{"compound": "La2Si3B", "space_group": "Imm2, No. 44", "method": "r²SCAN+rVV10", "volumetric mass density [g cm⁻³]": 5.31, "atomization energy per atom [eV per atom]": 5.48, "total DOS at the Fermi energy [per eV per atom]": 0.378}
{"compound": "MoSi2P4", "space_group": "P63/mmc, No. 194", "method": "r²SCAN+rVV10", "formation energy from the elements [eV per atom]": -0.4}
{"compound": "Bi3La2Te3I9", "space_group": "Cm, No. 8", "method": "HSE06+D3", "net spin moment [Bohr magnetons per atom]": 0.0}
{"compound": "tantalum gallium boride Ta3GaB4", "space_group": "P-6m2, No. 187", "method": "anisotropic Eliashberg theory in r²SCAN", "superconducting transition temperature from anisotropic Eliashberg theory with the r2SCAN functional [K]": 0.9}
{"compound": "magnesium nickel silicide MgNi3Si7", "space_group": "R-3c, No. 167", "method": "PBEsol", "volumetric mass density [g cm⁻³]": 4.56, "total DOS at the Fermi energy [per eV per atom]": 0.38}
{"compound": "NaAlO2", "space_group": "Pna21", "method": "r2SCAN", "volumetric mass density [g cm⁻³]": 2.77, "E_compound − E_competing phases [meV/atom]": -107, "atomization energy per atom [eV per atom]": 5.40, "experimental value": "density = 2.754 g/cm³ (orthorhombic)"}
{"compound": "LiCdVO4", "space_group": "I-4", "method": "r2SCAN", "net spin moment [Bohr magnetons per atom]": 0.0}
{"compound": "CaNiC", "space_group": "P42/mmc", "method": "r2SCAN", "formation energy from the elements [eV per atom]": 0.0}
{"compound": "cubic BaF2", "method": "r2SCAN", "net spin moment [Bohr magnetons per atom]": 0.0}
{"compound": "RaAgAu", "space_group": "P-6m2", "method": "r2SCAN", "formation energy from the elements [eV per atom]": -0.5}
{"compound": "TiO2", "space_group": "Fd-3m", "method": "HSE06", "calculated smallest direct band-gap energy E_g,dir [eV]": 3.33, "experimental value": "TiO2 (anatase, I41/amd): smallest direct gap = 3.98 eV (experiment quoted from earlier work)"}
{"compound": "NaRhO2", "space_group": "P63mc", "method": "r2SCAN", "net spin moment [Bohr magnetons per atom]": 0.0}
{"compound": "YB3O6", "space_group": "C2, No. 5", "method": "r2SCAN", "remark": "without LO-TO splitting", "highest Γ-point phonon frequency [1/cm]": 1493}
{"compound": "Zr3RbC2O2", "space_group": "R-3m, No. 166", "system": "wavelength: 633, thickness: 10", "method": "PBEsol", "smallest principal value of ħω_p [eV]": 0.38, "transparency bandwidth above the lowest plasmon energy [eV]": 0.00, "reflectance R at λ = 633 nm [%]": 39, "plasmonic quality factor −ε_1/ε_2 at 633 nm": 0.04, "CIELAB lightness": 55, "CIELAB a*": 16}
{"compound": "ZrSiSe4", "space_group": "Cmc21, No. 36", "method": "r²SCAN+rVV10", "formation energy from the elements [eV per atom]": -0.9}
{"compound": "Sr3Ru(CN)4", "space_group": "R3m", "method": "r²SCAN+rVV10", "average volume per atom [Å³ per atom]": 18}